Q: What does DFT-LDA give for the (11-20) surface plane of TlInS<sub>2</sub>-II (5.8 Å thick layer)?
A: The VBM depth below vacuum is 4.98 eV.

Task: estimate the GGA-PBE result for AgCuO2 (C2/m).
Answer: volume per atom 13.1 Å³ per atom
In the lab, AgCuO2 (R-3m) shows a volume of 12.39 Å³/atom (diffraction).